First-principles data

In experiments on K3Ta2AsS11 (Cc), the optical gap is 2.21 eV (powder, electronic absorption spectroscopy). With PBEsol-1/2, we obtain for monoclinic K3Ta2AsS11 (space group Cc, monoclinic) (on the r2SCAN structure) a calculated band-gap energy of 2.05 eV.
Measurements on LaInO3 (Pnma) find a volume of 13.97 Å³/atom (295 K, diffraction). Calculations on orthorhombic LaInO3 (space group Pnma, orthorhombic) with MS2 yield an average volume per atom of 14.0 A^3/atom.
With MS2, we obtain for L21 Cu2MnAl an E_form of -0.19 eV/atom.
When KPb2Cl5 (P21/c) is measured, the band gap is 4.79 eV (monoclinic). Calculations on monoclinic KPb2Cl5 (space group P21/c, monoclinic) with revTPSS (remark: it relaxed far from the starting structure) yield a calculated minimum direct band gap of 3.91 eV.
In the lab, CsF (Fm-3m) shows a band gap of 10.0 eV. With an optimally tuned hybrid with spin-orbit coupling, we obtain for NaCl-type CsF (on the r2SCAN structure) a calculated band-gap energy of 9.74 eV.
With BEEF-vdW, we obtain for AuGa2 (space group Fm-3m) an E_form of -0.19 eV/atom.
Measurements on HgSO4 (Pmn21) find a formation enthalpy of -704.17 kJ/mol, or -1.2164 eV/atom (298 K). With LDA, we obtain for orthorhombic HgSO4 (space group Pmn21, orthorhombic) an E_form of -1.32 eV/atom.
Experiment gives Sb2Te2Se (R-3m) a volume of 30.32 Å³/atom (302 K, diffraction). With vdW-DF2, we obtain for tetradymite-type Sb2Te2Se an average volume per atom of 36.1 A^3/atom.
With BLYP, we obtain for tetragonal BaMn2P2 (space group I4/mmm, tetragonal) a G (polycrystalline average) of 30.0 GPa, a Young's modulus (isotropic average) of 74.5 GPa, an isotropic Poisson's ratio of 0.244, a stiffness matrix element C11 of 112 GPa, a stiffness matrix element C12 of 13.1 GPa and a stiffness matrix element C13 of 26.6 GPa.
With HSEsol, we obtain for orthorhombic EuCdGeSe4 (space group Ama2, orthorhombic) (remark: in its own antiferromagnetic order) a magnetization M of 0.00 μ_B/atom.
Calculations on spinel ZnGa2O4 (space group Fd-3m) with PBE yield an average volume per atom of 10.8 A^3/atom.
Experiment gives CrCl3 (C2/m) an optical gap of 3.1 eV (monoclinic layered, optical transmission). Calculations on monoclinic CrCl3 (space group C2/m, monoclinic) (on the r2SCAN+U+rVV10 structure) with PBE0 yield a calculated band-gap energy of 4.64 eV.
With PBE0, we obtain for CuHg(SeO3)2 (space group P21/c) (remark: in its own antiferromagnetic order) a magnetization M of 0.00 μ_B/atom.
With LAK, we obtain for B1 HfC an average volume per atom of 12.7 A^3/atom.
Calculations on Ho-211 (BaHo2CuO5) with BLYP (remark: in its own antiferromagnetic order; 4f moments left out) yield a magnetization M of 0.00 μ_B/atom.
With CAM-B3LYP, we obtain for orthorhombic Ba4B11O20F (space group Cmc21, orthorhombic) (on the r2SCAN structure) a calculated band-gap energy of 9.81 eV.
In experiments on NaBePO4 (P21/c), the volume is 10.74 Å³/atom (diffraction). Calculations on beryllonite (NaBePO4) (space group P21/c, monoclinic) with r2SCANh yield an average volume per atom of 10.6 A^3/atom.
Measurements on Zn4Si2O7(OH)2·H2O (Imm2) find a shear modulus of 26.5 GPa (hemimorphite, single crystal, 298 K, Hashin-Shtrikman average from single-crystal moduli, Brillouin spectroscopy) and a Poisson's ratio of 0.345 (single crystal, Brillouin scattering). Calculations on Zn4Si2O7(OH)2·H2O (space group Imm2) with revPBE yield a G (polycrystalline average) of 25.0 GPa, a Young's modulus (isotropic average) of 67.2 GPa, an isotropic Poisson's ratio of 0.346, a stiffness matrix element C11 of 101 GPa, a stiffness matrix element C12 of 70.7 GPa and a stiffness matrix element C13 of 44.8 GPa.
Experiment gives Li2IrO3 (C2/m) a bulk modulus of 106 GPa (single crystal, synchrotron single-crystal XRD to 3.8 GPa). With HSEsol, we obtain for alpha-Li2IrO3 (space group C2/m) a bulk modulus K of 110 GPa.
In experiments on FeSiO3 (Pbca), the bulk modulus is 101 GPa (295 K, Voigt-Reuss-Hill average of measured elastic constants). Calculations on FeSiO3 (space group Pbca) with r2SCAN0 yield a bulk modulus K of 97 GPa.
Experiment gives CuCl (F-43m) a = 5.416 Å (nantokite). Calculations on zincblende CuCl with rev-vdW-DF2 yield an a-axis lattice constant of 5.379 Å.
Measurements on HfPt (Cmcm) find a formation enthalpy of -226 kJ/mol (experimental value quoted from Gachon et al.). With revTPSS, we obtain for B33 HfPt (space group Cmcm, orthorhombic) an E_form of -1.07 eV/atom.
In the lab, SrIn2O4 (Pnma) shows a = 9.809, b = 3.265, c = 11.449 Å (diffraction, on the paper's own axes). With BLYP, we obtain for orthorhombic SrIn2O4 (space group Pnma, orthorhombic) an a-axis lattice constant of 10.098 Å, a b-axis lattice constant of 3.353 Å and a cell length c of 11.777 Å.
With rVV10, we obtain for orthorhombic LiBH4 a calculated minimum direct band gap of 6.79 eV.
With r2SCAN+rVV10, we obtain for fluorite-type SrCl2 (space group Fm-3m) (remark: without LO-TO splitting) a top zone-centre optical mode of 189 1/cm.
Calculations on orthorhombic NaNO2 (space group Imm2, orthorhombic) with r2SCAN+D3 yield a highest zone-centre mode frequency (LO/TO splitting included) of 1389 1/cm.
With HLE17, we obtain for orthorhombic KV2O4(IO3)3 (space group Ima2, orthorhombic) (on the r2SCAN structure) a calculated band-gap energy of 1.71 eV.
When BiSCl (Pnma) is measured, the band gap is 1.9 eV (powder). With PBEsol, we obtain for demicheleite-(Cl) (BiSCl) a calculated minimum direct band gap of 1.85 eV.
Experiment gives Tl2SnS3 (C2/m) a band gap of 1.44 eV (monoclinic). Calculations on Tl2SnS3 (space group C2/m) (on the r2SCAN+rVV10 structure) with mBJ yield a calculated minimum direct band gap of 1.31 eV.
In the lab, Ni2MnIn (Fm-3m) shows a saturation moment per atom of 1.143 μB (low-temperature magnetization). With HSE06+D3, we obtain for L21 Ni2MnIn (remark: D3 may have made this false) a magnetization M of 1.50 μ_B/atom.
When InP (F-43m) is measured, the band gap is 1.35 eV (cubic (-43m)). Calculations on ZB InP (on the r2SCAN+rVV10 structure) with HSE06 yield a calculated minimum direct band gap of 1.42 eV.
When GaN (P63mc) is measured, the formation enthalpy is -160 kJ/mol, or -0.85 eV/atom. Calculations on zinc-blende GaN (space group F-43m) with vdW-DF2 yield an E_form of -0.35 eV/atom.